Computed values

According to LDA, CrSi₂ (space group I4/mmm) has a bulk modulus K of 219 GPa. Measurements on CrSi2 (P6222) find a bulk modulus of 172 GPa (single crystal).
At the r2SCAN level, CuNaKSi₄O₁₀ (space group P1̄) (remark: the magnetic order is undecided) shows a net spin moment of 0.06 μ_B/atom.
At the r2SCAN level, In₄Ni₇Ge₃ (space group P6/m) shows a net spin moment of 0.00 μ_B/atom.
At the r2SCAN level, LuBaHO₂ (space group P2₁2₁2₁) shows a bulk modulus K of 84 GPa.
According to r2SCAN, the (100) surface of CaCu5V2O12 (space group Pn-3) has a work function φ of 6.97 eV.
At the G0W0 from r2SCAN (with r2SCAN's spin-orbit coupling added) level, Cs3TeSe (space group P-6) shows a minimum vertical band gap from one-shot GW with spin-orbit coupling of 3.18 eV and a theoretical E_g,dir − E_g (G0W0+SOC) of 0.18 eV.
At the r2SCAN level, Y7Cr8O24 (space group Cm) shows a net spin moment of 0.00 μ_B/atom.
According to r2SCAN, Zn2PtRu3O12 (space group Cmmm) has a bulk modulus K of 203 GPa.
According to r2SCAN, an Al₃Co₃Si(112̄3) slab (space group R3̄m) has a γ_surf of 1.97 J/m^2.
According to r2SCAN, Ca₂TaP₃O₁₂ (space group Fddd) has a density ρ of 4.50 g/cc, a formation energy with respect to competing phases of 49 meV atom⁻¹ and an E_coh per atom of 5.99 eV per atom.
At the r2SCAN level, ZrGe (space group Fm3̄m) shows a theoretical energy gap of 0.00 eV. Experiment gives ZrGe (Pnma) a band gap of 0 eV (metallic, no gap).
According to G0W0 from r2SCAN (with r2SCAN's spin-orbit coupling added), Ta₇Li₄PoO₂₂ (space group R3̄) has a minimum vertical band gap from one-shot GW with spin-orbit coupling of 2.50 eV and a theoretical E_g,dir − E_g (G0W0+SOC) of 0.22 eV.